Task: estimate the PBEsol result for a neutral Al vacancy (site 3 of 4) in Al<sub>8</sub>LaK (No. 12) (periodic cell with 30 atoms).
Answer: density of states within about 0.4 eV of the Fermi level 0.346 states/eV per atom

Q: What does HSE03 give for a nanosheet of 1T-SnSe<sub>2</sub> (No. 164) (1 monolayer)?
A: The calculated smallest direct gap is 1.597 eV.
When bulk SnSe2 (P-3m1) is measured, the smallest direct gap is 1.62 eV (optical measurement).

Task: estimate the LDA result for a (001)-oriented slab of HfGe<sub>2</sub> (thickness ≈ 9 Å, Zr substituted for the outermost Hf).
Answer: work function 4.39 eV

Task: estimate the r2SCAN+rVV10 result for a neutral Pt vacancy in PtSn<sub>2</sub>S<sub>3</sub>Se<sub>3</sub> (No. 8) (36-atom cell, μ<sub>i</sub> = μ<sub>i</sub>(pure element)).
Answer: formation energy 5.28 eV

Q: What does PBE give for AgRbC<sub>2</sub>N<sub>2</sub> (No. 148)?
A: The electron effective mass is 0.93 m_e.

Task: estimate the r2SCAN+D3(BJ)-ATM result for Ti2GeSiO8 (C2) (remark: doubtful: it includes the strain energy of another functional's geometry).
Answer: formation energy -2.76 eV/atom

Q: What does PBE give for the (0001) surface of D019 YAl3 (P63/mmc) (4.6 Å film)?
A: The work function is 3.31 eV.

Task: estimate the LDA result for the (010) surface of ordered Sn<sub>0.5</sub>Si<sub>0.5</sub>O<sub>2</sub> (No. 65) (9.6 Å thick film).
Answer: electron affinity 5.86 eV

Q: What does PBE+D4 give for the (100) surface of Ag<sub>3</sub>In (No. 139) (8.4 Å thick film)?
A: The calculated band gap is 0.00 eV.

Q: What does r2SCAN give for a nanosheet of Pt<sub>3</sub>Se<sub>4</sub>Te<sub>2</sub> (No. 156) (2-layer slab)?
A: The density of states within about 0.2 eV of the Fermi level is 0.261 states/eV per atom.

Q: What does PET-MAD-S 1.6 (machine-learned potential) give for ordered InP<sub>0.6</sub>As<sub>0.4</sub> (No. 160)?
A: The bulk modulus is 61 GPa.

Q: What does r2SCAN+D3(BJ) give for Cl on the Se site (site 1 of 4) in SiSe<sub>2</sub> (No. 14) (6.25% Cl-doped)?
A: The calculated widest gap near the Fermi level is 1.292 eV and the calculated gap between filled and empty levels is 1.292 eV.
Experimentally, undoped SiSe2 (phase not stated) has a band gap of 2.4 eV.